Computed values

Formula, Space group, System, Method, Result, measured
calcium silver gallium telluride Ca7Ag16GaTe16, P-3m1, -, HSEsol, maximum on-site magnetic moment 0.11 Bohr magnetons; saturation magnetic polarisation J_s 0.01 T, -
iron chromium vanadium oxide Fe3CrV4O16, C2, (110) facet, r²SCAN+U, E_ads(H) on an anion -0.75 eV, -
K2(BF4)F2, Cm, -, r²SCAN+rVV10, ΔH_f -2.85 eV atom⁻¹, -
La4B6O15, C2/c, -, DFT-LDA, G 77 GPa; E 199 GPa, -
yttrium vanadium oxide Y3VO6, Cmc2_1, -, HSE06 hybrid DFT, calculated lowest direct bandgap 3.08 eV, -
CuIn2PSe2, I-4m2, -, r2SCAN meta-GGA, net magnetization 0.00 Bohr magnetons per atom, -
Al8Te12S3, C2/c, -, r²SCAN+rVV10, atomic volume 28.6 Å3/atom, -
ordered In0.125Al0.875Ta2O6, Fmmm, -, r2SCAN meta-GGA, G 124 GPa; E 319 GPa, -
Ti3SnC2 MAX phase, P6_3/mmc, -, r2SCAN meta-GGA, bulk modulus B 170 GPa, -
BeZnSi2As4, I-4, C-for-As substitution, "the study of a defect (r²SCAN, against HSE06's band edges)", defect formation energy at mid-gap under the most favorable growth conditions 1.55 eV; mid-gap defect formation energy minimised over sites and allowed chemical potentials 1.55 eV, -
LiNiAsO4, Imma, (001) facet, r2SCAN meta-GGA, surface energy γ 1.04 J/m², -
Bi2GeSe4, R3m, -, G0W0 from r²SCAN, calculated smallest vertical QP gap minus fundamental QP gap (G₀W₀ without e–h interaction) 0.02 eV, -
W7Mo5 intermetallic, Cmmm, (061) facet, r2SCAN meta-GGA, surface energy γ 3.33 J/m², -
alpha-phosphorus heptasulfide, -, -, r²SCAN+rVV10, density 2.21 g cm⁻³; decomposition energy ΔE_d (compound minus competing phases) -16 meV/atom; E_coh 3.47 eV atom⁻¹, density 2.2 g/cm³
scandium digermanide (ScGe2), Cmcm, (010) facet, r2SCAN meta-GGA, surface energy γ 1.28 J/m², -
lutetium cobalt nickel boride LuCo3NiB, P6/mmm, -, r²SCAN+rVV10, density 9.93 g cm⁻³; decomposition energy ΔE_d (compound minus competing phases) 89 meV/atom; E_coh 5.39 eV atom⁻¹; electronic density of states at the Fermi level N(E_F) 0.72 per eV per atom, -
ZrTe3, P21/m, -, r²SCAN+rVV10, G 19 GPa; E 48 GPa, -
Ti2GaC MAX phase, -, "(10-10) facet, slab: large", r2SCAN meta-GGA, DFT-r2SCAN adsorption energy of atomic fluorine -2.14 eV, -
ordered Hg0.2Cd0.8S, R3m, -, HSE06 hybrid DFT, HSE06 hole complexity factor 2.8; smallest principal hole effective mass (HSE06) 0.70 m0; largest eigenvalue of the HSE06 hole effective mass tensor 46.55 m0; minimum vertical separation between the two highest valence bands near the VBM (HSE06) 0.00 eV; assured hole complexity factor calculated with the HSE06 hybrid functional 2.8; assured valence-band density of states effective mass at the HSE06 level 2.10 m0, -
Tl2BiSbTe4, P2/m, (001) facet, r²SCAN+rVV10, ionisation potential from a semi-local functional 3.79 eV; semi-local DFT electron affinity (EA) 3.45 eV, -
Pr2Ir3Al, P63/mmc, -, GGA-PBEsol, density 13.26 g cm⁻³; decomposition energy ΔE_d (compound minus competing phases) -25 meV/atom; electronic density of states at the Fermi level N(E_F) 0.42 per eV per atom, -
Sr5Bi2O2, Ima2, -, HSE06 hybrid DFT, calculated lowest direct bandgap 1.60 eV; calculated E_g (with SOC) 1.03 eV; density 5.40 g cm⁻³; decomposition energy ΔE_d (compound minus competing phases) 52 meV/atom, -
IrGe32Si31, P-43m, (100) facet, r2SCAN meta-GGA, surface energy γ 1.25 J/m², -
Ag2GeSe2S, Cmc21, (100) surface, "HSE06, as a correction to r²SCAN+rVV10", "IP (HSE06, most stable facet) 5.72 eV; EA (HSE06) 4.55 eV", -
magnesium molybdenum oxide MgMo2O4, Fd-3m, "gap: HSE06, wavelength: 589, thickness: 500", "r²SCAN+U with independent particles and HSE06's gap, at long wavelengths", static refractive index in the independent-particle approximation 2.20; zero-frequency birefringence at the independent-particle level 0.011, -
TaBe2, Fd-3m, -, r2SCAN meta-GGA, G 134 GPa; E 321 GPa, -
LiBaP, P63/mmc, (10-12) surface, r²SCAN+rVV10, surface energy γ 0.75 J/m², -
Sc4NiRh3 intermetallic, P4/mmm, -, r2SCAN meta-GGA, density 6.96 g cm⁻³; decomposition energy ΔE_d (compound minus competing phases) 7 meV/atom; E_coh 5.55 eV atom⁻¹; electronic density of states at the Fermi level N(E_F) 0.48 per eV per atom, -
Mg5VO6, C2/m, "ion: Cu, by: interstitial, directions: 1", "HSE06 (on a learned potential's structures, which DFT didn't relax again where its forces were small, with any size correction from that potential's own relaxations, and in HSE06's lattice)", lowest barrier to long-range interstitial Cu migration with the HSE06 hybrid functional 0.245 eV, -
strontium silver antimonide SrAgSb, P6_3/mmc, -, r2SCAN meta-GGA, atomic volume 28.6 Å3/atom, volume 27.93 Å³/atom (diffraction)
Sc5TiN6, C2/m, "element: N, hole: whole", "r²SCAN, with a whole hole", first inflection point of the N K-edge with a full core hole 396.5 eV; position of the first N K-edge XANES peak (full core hole) 399.3 eV; N K-edge XANES first-peak cross section (full core hole) 1.413 Mb; position of the nitrogen K-edge absorption maximum in the full core-hole (FCH) approximation 399.3 eV, -
ordered Zr0.5Ti0.5O2, P2_12_12, Fe in an interstitial position, "r²SCAN, against HSE06's band edges", "ionization energy of the deepest defect level, measured from the nearer band edge 1.93 eV", -